At the PBEsol+D3 level, Cd₇Se₃Te₄ in R3m, #160 (remark: doubtful: the gap is so narrow that the bands may be inverted) shows an electron effective mass m* of 0.05 m0.

At the DFT-PBEsol level, TaRhAuZn in I-4m2 shows a D(E) averaged from about 0.2 eV below to about 0.2 eV above EF of 0.893 states/eV per atom and a ⟨vF⟩ of 2.458 10⁵ m/s.

At the DFT (LDA) level, wurtzite InN in P63mc (+2.25% biaxial strain in the (0001) plane, other dimensions held) (remark: without LO-TO splitting) shows a top zone-centre optical mode of 548 1/cm. When InN (F-43m) is measured, the highest zone-centre phonon is 457 cm⁻¹ (film, Raman scattering).

According to hybrid DFT (HSE06), Mn₅HgS₄Se₂ in P3m1, #156 has a formation energy from the elements of -0.95 eV per atom.

According to DFT (r2SCAN), Ti₂MnF₉ in P-3m1, #164 (remark: without LO-TO splitting) has a top zone-centre optical mode of 672 1/cm.

At the SevenNet-l3i5 (machine-learned potential) level, TaCo3 in R-3m shows an average volume per atom of 12.0 A^3/atom. Experiment gives it a volume of 12.21 Å³/atom (diffraction).

According to r²SCAN+rVV10, La₃Fe₂O₇ in I4/mmm, #139 has a D(E) averaged from about 0.4 eV below to about 0.4 eV above EF of 0.305 states/eV per atom, an electron spin polarization in an energy window around EF of -68.29 % and a maximum local spin moment of 3.601 μ_B.

At the PET-OMAD-S+D3(BJ) (machine-learned potential) level, MgHg₅SeTe₅ in P3m1, #156 (uniaxial strain ε = -0.75% along [1-100]) shows an elastic strain energy of 0.156 meV/atom and a uniaxial stress (+ tensile, − compressive) of -0.211 GPa.

According to DFT-PBEsol, Pt₃Ni in P4/mmm, #123 has a unit cell dimension a of 2.728 angstrom, a c-axis length of 7.502 angstrom, a crystal density of 19.15 g/cc, a ⟨dNN⟩ of 2.622 angstrom, a smallest first-neighbour distance of platinum of 2.586 angstrom and a longest Pt bond length in the first coordination shell of 2.799 angstrom.

At the DFT-PBEsol level, Ag₂MgGeSe₃Te in Cm, #8 shows a formation energy from the elements of -0.35 eV per atom.

At the DFT (r2SCAN) level, Rh₄CuAl₃ in R-3m, #166 (uniaxial strain ε = -0.5% along [1-100]) shows a c-axis length of 20.61 angstrom, a crystal density of 8.857 g/cc, a ⟨dNN⟩ of 2.540 angstrom, a smallest first-neighbour distance of aluminum of 2.529 angstrom, a longest Al bond length in the first coordination shell of 3.000 angstrom and an average transverse strain of 0.143 %.

According to r²SCAN+rVV10, C₃H₃BrN₂O₃ in P2₁/m, #11 ((001) plane strained biaxially by +1%, remaining dimensions unchanged) (remark: doubtful) has a harmonic mean of the directional hole effective masses of 2.767 m0.